Calculated properties

Formula, Symmetry, System, Functional, Theoretical band-gap energy [eV], expt.
karrooite (magnesium dititanate), Cmcm, -, GLLB-SC, 4.92, band gap = 3.6 eV (298 K)
α-germanium(II) selenide, -, -, DFT-HSE06, 1.17, "band gap = 1.13 eV (single crystal, room-temperature absorption)"
Sb2Se3, Pnma, "sheet, 1 layer", HSE06@PBE, 1.33, bulk Sb2Se3 (Pnma): band gap = 1.2 eV (300 K)
trigonal vanadium(IV) selenide, P-3m1, "atomically thin sheet, 1L", DFT-r2SCAN, 0.00, -
monoclinic Ni2Pt (001) surface, P2/m, 6.3 Å thick layer, vdW-DF-cx, 0.00, -
orthorhombic Ga2InAs3, Imm2, -, RPBE, 0.38, -
orthorhombic KCsSe3, Cmc21, -, DFT-HSE06, 1.68, -
tetragonal SnZnHgS4, I-4, -, PBE+D3, 1.31, -
α-niobium hemicarbide (100) surface, Pnma, 16.3 Å thick layer, DFT-r2SCAN, 0.00, "bulk NbC0.5 (alloy, orthorhombic): band gap = 0 eV (a metal, no gap)"
GaIn5Te6, -, atomically thin sheet, rSCAN, 1.70, -
AuTlI4, P21/c, "sheet, 2 layers", HSEsol, 0.90, -
hexagonal MoNbN2 (11-20) surface, P63/mmc, 5.8 Å thick layer, DFT-PBE, 0.00, -
rhombohedral SnSiS3, R3c, -, DFT-PBEsol, 0.77, -
Mg3SSe2, P3m1, -, PBE0@PBE, 4.34, -
TiPdSi2, P21/m, "(010) surface, 7.1 Å film", WC, 0.00, -
orthorhombic AlGaInP3, Imm2, -, HSE06@PBE, 2.22, -
anatase TiO2, I41/amd, -, HSEsol, 3.54, "band gap = 3.2 eV (anatase, bulk)"
tetragonal CdTeMoO6, P-421m, "atomically thin sheet, 2L", rVV10, 3.15, "bulk CdTeMoO6 (tetragonal, P-421m): band gap = 3.59 eV"
CuPd5P2As2, Fmm2, -, DFT-PBEsol, 0.00, -
monoclinic PtHfS2Se2, Pm, "atomically thin sheet, 2L", HSE06@PBE, 0.87, -
monoclinic ordered MoS1.5Se0.5, C2/m, "atomically thin sheet, 2L", HSE06@PBE, 1.60, "MoS1.5Se0.5 (alloy, P63/mmc): optical gap = 1.79 eV (1 layer, photoluminescence)"
tetragonal niobium monoarsenide (100) surface, I41md, 6.9 Å thick layer, DFT (LDA), 0.00, "bulk NbAs (I41md): band gap = 0 eV (a metal, no gap)"
orthorhombic ordered Sn0.5Ge0.5Se, Pmc21, "atomically thin sheet, 2L", SCAN, 0.96, -
body-centered tetragonal carbon (101) surface, -, 8.6 Å thick hydrogen-passivated film, DFT-HSE06, 2.81, "C (diamond, Fd-3m): band gap = 5.45 eV (undoped)"